Simulation summary

bromellite (BeO), at 3 GPa / Tersoff (force field) / V/N: 7.3 Å3/atom [experiment: BeO (P63mc) at ambient pressure: volume = 6.90 Å³/atom (diffraction)]
YScN2 (space group P-4m2) / LDA / V/N: 15.5 Å3/atom